How well do first-principles methods describe defect chalcopyrite ZnIn2Te4?

Density: lab: 5.83 g/cm³ (defect chalcopyrite); 5.82 g/cm³ (thiogallate) | calculated: DFT (LDA) 6.022 g/cm³; HSEsol 5.82 g/cm³; HSE06+D3 5.99 g/cm³; optB88-vdW 5.55 g/cm³; r2SCANh 5.59 g/cm³; rev-vdW-DF2 5.66 g/cm³; DFT-r2SCAN 5.56 g/cm³; derived from the RPA on the volume (on r2SCAN's orbitals) 5.73 g/cm³; DFT-PBE 5.428 g/cm³; r2SCAN+rVV10 5.72 g/cm³; DFT-PBEsol 5.838 g/cm³; DFT-HSE06 5.55 g/cm³
Lattice thermal conductivity at 300 K: lab: 2.1 W/(m K) (thermal conductivity, 300 K) | calculated: PET-OMat-S (machine-learned potential) 2.752 W/(m K); Boltzmann equation in PBEsol 2.69 W/(m K); Boltzmann equation in r2SCAN+rVV10 3.53 W/(m K); Boltzmann equation in the hybrid HSE06, by the Boltzmann equation in HSE06 3.62 W/(m K); Boltzmann equation in r2SCAN 3.62 W/(m K); DFT-PBEsol 2.53 W/(m K); r2SCAN+rVV10 3.5 W/(m K)
Direct gap: lab: 1.87 eV (smallest direct gap, reflectivity) | calculated: PBEsol+D3(BJ)+SOC 0.53 eV; PBE0 2.32 eV; DFT-HSE06 1.71 eV; AM05 0.92 eV; DFT (LDA) 0.83 eV; LAK, on the r2SCAN+rVV10 structure 1.61 eV; HLE17, on the r2SCAN+rVV10 structure 1.36 eV; DFT-PBE 0.83 eV; evGW0, on the r2SCAN+rVV10 structure 2.03 eV; r2SCAN0, on the r2SCAN+rVV10 structure 2.60 eV; HSE06@PBE 1.57 eV; optB86b-vdW 0.81 eV; DFT-r2SCAN 1.33 eV; r2SCAN+D4 1.39 eV
Highest zone-center phonon (calculated without LO-TO splitting): lab: 171 cm⁻¹ (far-infrared reflectivity) | calculated: PET-OMat-S (machine-learned potential) 168.1 cm⁻¹; r2SCAN+rVV10 182 cm⁻¹; DFT-PBEsol 182 cm⁻¹; DFT-HSE06 177 cm⁻¹; DFT (LDA) 192.1 cm⁻¹; DFT-r2SCAN 177 cm⁻¹
Lattice constant c: lab: 12.24 Å (defect chalcopyrite, 298 K); 12.22 Å; 12.2 Å (defect chalcopyrite, 298 K) | calculated: AM05 12.42 Å; optB88-vdW 12.47 Å; DFT-PBEsol 12.31 Å; DFT-HSE06 12.48 Å; PBE0 12.47 Å; DFT (LDA) 12.15 Å; RPBE 12.87 Å; DFT-r2SCAN 12.48 Å; BEEF-vdW 12.7 Å; revPBE+D3 12.17 Å; PBE+D3 12.33 Å; DFT-PBE 12.62 Å; revPBE 12.8 Å; LAK 12.77 Å
Lattice constant a: lab: 6.122 Å (defect chalcopyrite, 298 K) | calculated: HSEsol 6.117 Å; DFT-PBEsol 6.102 Å; revPBE+D3 6.095 Å; r2SCAN+D4 6.175 Å; PBE0 6.208 Å; rev-vdW-DF2 6.18 Å; DFT (LDA) 6.03 Å; r2SCANh 6.2 Å; AM05 6.155 Å; DFT-HSE06 6.202 Å; DFT-r2SCAN 6.207 Å; DFT-PBE 6.248 Å; SCAN 6.18 Å; PBE+D3 6.113 Å